Calculated properties

Cd3SSeTe (P3m1), -1.5% equibiaxial strain in (0001) by r²SCAN (remark: without LO-TO splitting) -> highest zone-center phonon frequency 272 cm-1
monoclinic ordered W$_{0.75}$Mo$_{0.25}$ (P2/m), under uniaxial strain of -0.75% in the [100] direction by EAM (force field) -> energy relative to the unstrained cell 1.083 meV/atom, uniaxial stress, positive in tension -2.946 GPa
GeSb$_{2}$SeTe$_{3}$, 2D sheet by rSCAN (remark: doubtful: the k-points may have missed a band edge, or a crossing of bands) -> ionization energy 5.25 eV
hexagonal AuMg$_{3}$ (P6$_{3}$/mmc), lattice parameters set to AuHg$_{3}$ values by PBE+D3(BJ) (remark: doubtful) -> density of states within about 0.2 eV of the Fermi level 0.402 states/eV per atom
CoAgGe2 (Pmn21), at 1.5 GPa by PW91 -> density of states within about 0.2 eV of the Fermi level 0.398 states/eV per atom
orthorhombic tungsten pentoxide (Cmmm), (001) in-plane biaxial strain of +1%, no out-of-plane cell relaxation by rev-vdW-DF2 -> mean distance to the nearest neighbour 1.925 Å, shortest distance from O to its first shell of neighbours 1.887 Å, longest distance from O to its first shell of neighbours 2.192 Å
cubic VZr (Pm$\bar{3}$m) by PBE+rVV10L -> net magnetic moment 0.00 μB/atom
rhombohedral ordered MgS$_{0.6}$Se$_{0.4}$ (R3m) by LDA -> volume 23.8 Å³/atom
ordered Sn$_{0.5}$Ge$_{0.5}$Se$_{0.25}$Te$_{0.75}$, 2D sheet, in-plane strain: +1.6%, biaxial by LDA (remark: doubtful) -> ionization energy 4.39 eV
hexagonal CsHgBr$_{3}$ (P6$_{3}$/mmc) by LDA -> calculated smallest direct gap 1.541 eV; vs expt.: CsHgBr3 (trigonal noncentrosymmetric, P32): band gap 3.0 eV (powder, UV-vis diffuse reflectance)
trigonal tantalum carbide (P3m1) by PET-OMAD-S (machine-learned potential) -> volume 13.8 Å³/atom; vs expt.: TaC (Fm-3m): volume 11.04 Å³/atom (diffraction)
B1 indium nitride, lattice parameters set to ScN values by r²SCAN (remark: without LO-TO splitting) -> highest zone-center phonon frequency 385 cm-1; vs expt.: InN (F-43m): highest zone-centre phonon 457 cm⁻¹ (film, Raman scattering)
trigonal W$_{2}$Ta (P$\bar{3}$m1), lattice parameters set to W$_{2}$Mo values by LDA (VWN) -> density of states within about 0.2 eV of the Fermi level 0.426 states/eV per atom
orthorhombic ordered NiGe$_{0.5}$Si$_{0.5}$ (Pmc2$_{1}$) by GGA-PBEsol -> density of states within about 0.2 eV of the Fermi level 0.280 states/eV per atom
hexagonal Cu$_{2}$InGaO$_{5}$ (P6$_{3}$/mmc) by GGA-PBE -> density of states within about 0.4 eV of the Fermi level 0.476 states/eV per atom, spin polarisation near the Fermi level -54.37 %, largest spin moment on one atom 0.591 μB
trigonal ordered MoSe$_{0.5}$Te$_{1.5}$ (P3m1), -1.5% (0001) biaxial strain by HSE06@PBE -> calculated band gap 0.92 eV